Ag4Si5O12 [I-4, no. 82] by DFT (r2SCAN) → total magnetic moment per atom 0.00 μ_B/atom
CsRbTe2 [Pmc21, no. 26] by r2SCAN+rVV10 → B_0 16 GPa
Ag23PbHgO4(PO4)7 [P1] by r2SCANh → volume 13.9 Å3/atom
CoRuAl2 [Fm-3m, no. 225] by DFT (r2SCAN) → B_0 185 GPa
Zr2W2C3 [C2/m] by PBE0 → total magnetic moment per atom 0.00 μ_B/atom
V2O5 [P4/nmm] by DFT (r2SCAN) → total magnetic moment per atom 0.00 μ_B/atom
PdSn3V16O48 [P2, no. 3] by DFT (r2SCAN) → total magnetic moment per atom 0.00 μ_B/atom
Na2LuBiTe4 [P2/m, no. 10], H interstitial by r2SCAN+rVV10 → interstitial hydrogen binding energy -1.71 eV, relaxation volume of one H interstitial 3.7 Å3
Mo2Te3Se [P63/mmc, no. 194] by r2SCAN+rVV10 → B_0 41 GPa
Nd6O7Se2 [P2/m, no. 10], (102) face by DFT (r2SCAN) → surface energy σ 0.81 J/m^2
TbLu3Fe4Si8 [Pmm2] by DFT (r2SCAN) → B_0 121 GPa
Cs11La13N2Se3S20 [Pm, no. 6] by DFT (r2SCAN) → total magnetic moment per atom 0.00 μ_B/atom
LiNi4O8 [C2/m, no. 12] by r2SCAN+U → volume 10.2 Å3/atom
Na2Co5O10 [P-1], (01-1) surface by r2SCAN+U+rVV10 (remark: may be polar) → surface energy σ 1.05 J/m^2
CuAu-type NiPt by OFR2 → volume 12.9 Å3/atom
Hg3Te2Se [Imm2, no. 44] by r2SCAN+rVV10 → shear modulus 13 GPa, modulus of elasticity in tension 36 GPa
NaLa5S8 [I-4, no. 82], face: (0 0 1) by PET-OMat, on slabs that it relaxed and DFT didn't → weighted surface energy of the Wulff shape (slabs relaxed by MLIP only) 0.58 J/m^2, A_hkl/A_total of the dominant {hkl} form in the Wulff construction (MLIP-only slab relaxation) 33 %, equilibrium morphology flatness (slabs optimized with a machine-learning force field alone) 1, Wulff shape elongation (slabs relaxed with an MLIP only) 1.11, Wulff shape sphericity from slabs relaxed only with a machine-learned potential 0.96, {001} facet fraction in the Wulff construction (MLIP-relaxed slabs, no DFT relaxation) 4 %
MgHfO3 [Pna21, no. 33] by DFT (r2SCAN) → volumetric mass density 7.58 g/cm3, energy above the convex hull of competing phases 73 meV per atom, cohesive energy (E_coh) 6.72 eV per atom
BaZn2Al2N4 [P4/m, no. 83] by DFT (r2SCAN) → theoretical electronic band gap 2.08 eV
Ag3NbTe4 [P-43m] by hybrid DFT (HSE06) → theoretical electronic band gap 1.64 eV
C14 Laves phase MgZn2 by DFT (r2SCAN) → ΔE_f -0.17 eV per atom [measured: formation enthalpy = -32.7 kJ/mol (298 K, tin solution calorimetry)]
Ca2ThBrF5 [R-3m, no. 166] by DD-r2SCANH with spin-orbit coupling → DD-r²SCANH direct–fundamental gap difference E_g,dir − E_g 0.45 eV
LaFe2P2 [I4/mmm] by DFT-PBEsol → theoretical electronic band gap 0.00 eV [measured: band gap = 0 eV (a metal, no gap)]
RaAg2GeS4 [I222, no. 23] by DFT (r2SCAN) → total magnetic moment per atom 0.00 μ_B/atom